DFT results

We ran SevenNet-0 (machine-learned potential) on Mg2Ge2AsP3 in C2 and found that its volume is 23 Å³/atom.
When monoclinic Ge2 O6 Ti1 in C2, monoclinic is calculated with GGA-PBEsol, the volume is 15 Å³/atom.
We ran PET-OMat-S (machine-learned potential) on orthorhombic Nb1 Sc1 Si2 in Pmn2_1, orthorhombic and found that its volume is 17 Å³/atom.
When AlBSb2 in P-4m2 is calculated with MACE-MPA-0 (machine-learned potential), the volume is 24 Å³/atom.
When orthorhombic Ir1 Ni1 Si2 in Pmn2_1, orthorhombic is calculated with GGA-PBE, the volume is 14 Å³/atom.
We ran SevenNet-0 (machine-learned potential) on tetragonal Cl1 F1 Rb2 in P4/mmm, tetragonal and found that its volume is 31 Å³/atom.
We ran LDA on hexagonal S1 Ti1 in P-6m2, hexagonal and found that its volume is 14 Å³/atom. When S1 Ti1 (R-3m) is measured, the volume is 14.86 Å³/atom (diffraction).
We ran r²SCAN on monoclinic As3 Ga1 In2 in Cm, monoclinic and found that its volume is 26 Å³/atom.
When Ga6Te2SSe3 in P321 is calculated with PBE+D3(BJ), the volume is 26 Å³/atom.
We ran r2SCAN+D3(BJ) on rhombohedral ordered InTe0.5Se0.5 in R3m, rhombohedral and found that its volume is 33 Å³/atom.
When monoclinic CrCl3 is calculated with rev-vdW-DF2, the volume is 22 Å³/atom. In experiments on CrCl3 (P3212), the volume is 22.60 Å³/atom (diffraction).
We ran r2SCAN+D3(BJ) on zinc-blende AlAs in F-43m and found that its volume is 23 Å³/atom. Experimentally, it has a volume of 22.67 Å³/atom (diffraction).
When BaSrTi2O6 in Cm is calculated with MACE-MPA-0 (machine-learned potential), the volume is 13 Å³/atom.
We ran SevenNet-l3i5 (machine-learned potential) on rhombohedral ordered AlP0.4As0.6 in R3m, rhombohedral and found that its volume is 22 Å³/atom.
When orthorhombic Mo1 Nb1 in Cmmm, orthorhombic is calculated with GGA-PBE, the volume is 17 Å³/atom.
When trigonal ordered Ga0.75Al0.25N in P3m1, trigonal is calculated with MACE-MPA-0 (machine-learned potential), the volume is 11 Å³/atom.
When Fe2SSe in P21/m is calculated with rVV10 (remark: doubtful), the volume is 18 Å³/atom.
When In3Ga3Te5Se in Pm is calculated with SevenNet-l3i5 (machine-learned potential), the volume is 28 Å³/atom.
We ran PET-OMat-S (machine-learned potential) on cubic Cu1 Ni2 Zn1 in Fm-3m, cubic and found that its volume is 12 Å³/atom.
When monoclinic S6 Sn2 V1 in C2/m, monoclinic is calculated with PBE+D3(BJ), the volume is 21 Å³/atom.
When monoclinic S6 Sn2 Zr1 in C2/m, monoclinic is calculated with rev-vdW-DF2, the volume is 23 Å³/atom.
When rhombohedral Al7 In2 Ni6 in R3, rhombohedral is calculated with GGA-PBE, the volume is 15 Å³/atom.
We ran SevenNet-0+D3(BJ) (machine-learned potential) on cubic PbTiO3 in Pm-3m, cubic and found that its volume is 12 Å³/atom. Experiment gives PbTiO3 (P4mm) a volume of 12.62 Å³/atom (298 K, diffraction).
We ran optB88-vdW on tetragonal Ge2 Pb1 Se4 Sn1 in P4/mmm, tetragonal and found that its volume is 27 Å³/atom.
When Ti4Al3Si4Ge in C2 is calculated with PET-OMat-S (machine-learned potential), the volume is 15 Å³/atom.
When Janus PtSSe is calculated with PBE+D3(BJ), the volume is 18 Å³/atom.
When monoclinic C1 Ge1 Si10 in Cm, monoclinic is calculated with MACE-MPA-0 (machine-learned potential), the volume is 19 Å³/atom.
When orthorhombic Co1 Ni1 P2 in Pmma, orthorhombic is calculated with LDA, the volume is 12 Å³/atom.
We ran GGA-PBEsol on orthorhombic ordered Zn0.5Cd0.5Te in Fdd2, orthorhombic and found that its volume is 31 Å³/atom.
When orthorhombic Au3 K2 in Immm, orthorhombic is calculated with GGA-PBEsol, the volume is 26 Å³/atom. Experiment gives it a volume of 27.04 Å³/atom (diffraction).
When monoclinic Ge4 O12 Sn1 Ti1 in C2, monoclinic is calculated with GGA-PBEsol, the volume is 13 Å³/atom.
When monoclinic ordered Hf0.5Zr0.5Cl4 in P2, monoclinic is calculated with optB88-vdW, the volume is 27 Å³/atom.